First-principles data

We ran r2SCAN+U on FeThI₅Cl in P1 and found that its density is 4.57 g/cm³ and its E_hull (compound itself excluded from the hull) is 71 meV/atom.

When GdTa₅Os₄ in P4/m is calculated with r2SCAN meta-GGA, the calculated E_g is 0.00 eV.

We ran r2SCAN+U on MnTa3O5 in P-1 and found that its density is 10.11 g/cm³ and its E_hull (compound itself excluded from the hull) is 74 meV/atom.

We ran r2SCAN meta-GGA on AgAsSe₂ in R3̄m and found that its net magnetic moment μ is 0.00 μB per atom.

We ran rev-vdW-DF2 on yttrium oxide chloride (YOCl) in R3̄m and found that its average volume per atom is 19.2 Å^3/atom. As measured, YOCl (P4/nmm) has a volume of 16.75 Å³/atom (diffraction).

We ran r2SCAN meta-GGA on YbPt in Pm-3m and found that its largest atomic magnetic moment is 0.38 μ_B, its net magnetization is 0.11 T, its absolute value of the spin polarization at E_F is 83 % and its E(lowest non-FM order) − E(FM) is 25 meV per magnetic atom.

We ran r2SCAN+rVV10 on yttrium monoantimonide (YSb) in P6₃/mmc and found that its average volume per atom is 30.0 Å^3/atom. As measured, YSb (Fm-3m) has a volume of 29.28 Å³/atom (diffraction).

We ran r2SCAN meta-GGA on YPaO₄ in R3̄m and found that its ΔE_f is -4.01 eV atom⁻¹.